HSE06 predicts that CoO8RbS2 in P-1, #2 has a calculated VBM–CBM gap of 2.7 eV.
r2SCAN predicts that AuSn2 in Pbca, #61 (remark: metallic, and in good metals electrons carry most of the heat) has a bulk modulus divided by modulus of rigidity of 2.70, a compressional wave velocity of 3.19 km/s, a S-wave velocity VS of 1.59 km/s, an average sound velocity of 1.78 km/s, a Debye temperature of 182 K and a minimum lattice thermal conductivity of 0.42 W/m·K.
r2SCAN predicts that HfZr3 in Pmmn has a color coordinate L* of 83, a redness (a*) of -2, a CIELAB b* of 1 and a chroma C* of 3.
r2SCAN predicts that Ag3Cd2Sr in P6/mmm, #191 has a cadmium electric field gradient (Vzz) of -6.29 ×10²¹ V/m² and an EFG asymmetry parameter η at the Cd site of 0.00.
r2SCAN predicts that Ca2CuZn6 in P-3m1, #164 has an intraband plasma frequency of 5.49 eV, an rms Fermi velocity ⟨v_F²⟩^(1/2) of 6.73 ×10⁵ m/s, an interconnect figure of merit ρλ of 12.0 ×10⁻¹⁶ Ω m², a lowest free-carrier plasma energy of 5.10 eV, a Drude plasma energy (maximum over directions) of 5.68 eV and a ρ0λ along the best axis of 11.4 ×10⁻¹⁶ Ω m².
Experiment gives FeSb2 (loellingite, Pnnm) a density of 8.154 g/cm³ (298 K). Experiment gives FeSb2 (orthorhombic marcasite-type, Pnnm) a bulk modulus of 84 GPa (high-pressure compression experiment). r2SCAN gives FeSb2 in I4/mcm a shear modulus G of 29.0 GPa, an elastic modulus (E) of 77.5 GPa, a ν of 0.34, a mass density of 8.07 g/cc, a bulk modulus of elasticity of 78.8 GPa and a universal anisotropy index A^U of 1.0.
r2SCAN predicts that Ag2Pd3Se2 in C2/m, #12 has a NN Pd–Se separation of 2.51 angstrom and a NN Pd–Ag separation of 2.80 angstrom.
r2SCAN+U predicts that Sr2MoO4 in Immm has an intraband plasma frequency of 2.37 eV, an rms Fermi velocity ⟨v_F²⟩^(1/2) of 5.67 ×10⁵ m/s, an interconnect figure of merit ρλ of 49.7 ×10⁻¹⁶ Ω m², a lowest free-carrier plasma energy of 0.16 eV, a Drude plasma energy (maximum over directions) of 4.09 eV and a ρ0λ along the best axis of 16.7 ×10⁻¹⁶ Ω m².
r2SCAN predicts that S4Sc3 in C2/m, #12 has a Sc-3d N(EF) per eV per Sc atom of 0.61 and a S-3p N(EF) per eV per S atom of 0.046.
r2SCAN predicts that HfPdZn11 in C2/m, #12 has a D(EF) with spin-orbit interaction of 0.25 per eV per atom.
r2SCAN predicts that B4GdRe in Pbam, #55 has a D(EF) with spin-orbit interaction of 0.24 per eV per atom.
r2SCAN+rVV10 shifted to the HSE06 gap predicts that K8Bi2Se in Immm has a calculated onset–gap separation (E_onset − E_gap) of 0.22 eV, an E_onset (direct absorption, α = 10/μm) of 1.97 eV, an optical absorption coefficient for vertical transitions at a wavelength of 589 nm of 13 per μm and an ideal solar conversion efficiency of a 0.5 micron thick PV cell without phonon-assisted absorption of 20.1 %.
r2SCAN+rVV10 predicts that C16H16N4O in P-1, #2 has a heat of formation of 0.0 eV/atom.
r2SCAN predicts that AgGeY in P-62m, #189 has a stiffness matrix element C11 of 157 GPa, a stiffness matrix element C12 of 49.8 GPa, a stiffness matrix element C13 of 60.6 GPa, a stiffness matrix element C33 of 161 GPa and a stiffness matrix element C44 of 65.3 GPa.
r2SCAN predicts that IrLa4Ni in C2/m, #12 has a bandgap calculated with spin–orbit coupling (SOC) of 0.00 eV.
r2SCAN gives BaGe2LaZn2 in P-3m1, #164 an interband contribution to ε2 at 3 eV of 12 and an interband contribution to ε2 at 5 eV of 7.6.
r2SCAN predicts that CeNiP2 in I-4m2 has an interband contribution to ε2 at 0.5 eV of 20, an interband contribution to ε2 at 0.75 eV of 17, an interband contribution to ε2 at 1 eV of 19, an interband contribution to ε2 at 1.25 eV of 22, an interband contribution to ε2 at 1.5 eV of 34 and an interband contribution to ε2 at 2 eV of 19.
r2SCAN gives YIr3Al2 in P6/mmm a resistivity–mean free path product along the worst axis of 30.2 ×10⁻¹⁶ Ω m².
r2SCAN+rVV10 gives Tl4Tb3YS8 in R-3m an ab-plane hole mass of 0.59 m0 and a c-axis hole effective mass of 0.20 m0.
r2SCAN + SOC gives C18H14AuCl2PS in P-1, #2 a SOC-induced valence-band spin splitting of 0.00 meV, a valence-band spin-splitting strength αv of 0.00 eV Å, a conduction-band spin splitting Δc of 0.00 meV and a linear spin-splitting coefficient of the conduction band of 0.00 eV Å.
r2SCAN gives Al4Co3Fe in P4/mmm, #123 an intraband plasma frequency of 3.30 eV, an rms Fermi velocity ⟨v_F²⟩^(1/2) of 4.67 ×10⁵ m/s, an interconnect figure of merit ρλ of 22.7 ×10⁻¹⁶ Ω m², a lowest free-carrier plasma energy of 3.24 eV, a Drude plasma energy (maximum over directions) of 3.43 eV and a ρ0λ along the best axis of 22.5 ×10⁻¹⁶ Ω m².
r2SCAN predicts that Ba3Pd4Sn4 in Immm, #71 has a heat of formation of -0.7 eV/atom.
r2SCAN+rVV10 predicts that Hf4LaSe8 in R-3m, #166 has a lanthanum electric field gradient (Vzz) of -4.18 ×10²¹ V/m², an EFG asymmetry parameter η at the La site of 0.00, a La quadrupolar coupling constant CQ (absolute value) of 20.8 MHz and a La NQR frequency ν_NQR (highest line) of 4.46 MHz.
r2SCAN shifted to the HSE06 gap predicts that Zn3(HPO4)(SeO3)2·H2O in P-1, #2 has a refractive index at 589 nm at 48° to the c axis of 1.74, a refractive index n at 28° from [100] (λ = 589 nm) of 1.75 and an index of refraction at 28° to the b-axis for a wavelength of 589 nm of 1.80.